Simulation summary

Within r2SCAN meta-GGA, tetragonal NaLiGa2Te4 (space group I-4) is found to have a volume of 32.2 Å³ per atom.

AgPdAl2 (space group Fm-3m) was studied in PET-OMat-S (machine-learned potential), where its volume equals 15.4 Å³ per atom.

Within DFT (PBE), orthorhombic TiSnSe4 (space group Imma) is found to have a volume of 25.9 Å³ per atom.

orthorhombic ZrTi4N5 (space group Immm) was studied in DFT (PBEsol), where its volume equals 9.9 Å³ per atom.

bcc metallic silver was studied in DFT (PBE), where its volume equals 17.9 Å³ per atom. In the lab, Ag (Fm-3m) shows a volume of 17.05 Å³/atom (293 K, diffraction).

Within SevenNet-0 (machine-learned potential), tetragonal chromium disilicide (CrSi2) (space group I4/mmm) is found to have a volume of 11.9 Å³ per atom. In the lab, CrSi2 (P6422) shows a volume of 12.02 Å³/atom (diffraction).

Within MACE-MPA-0+D3(BJ) (machine-learned potential), cubic Cs2NaFeF6 (space group Fm-3m) is found to have a volume of 17.5 Å³ per atom. Measurements on it find a volume of 16.68 Å³/atom (diffraction).

trigonal In2GaSe4 (space group P3m1) was studied in optB88-vdW, where its volume equals 29.3 Å³ per atom.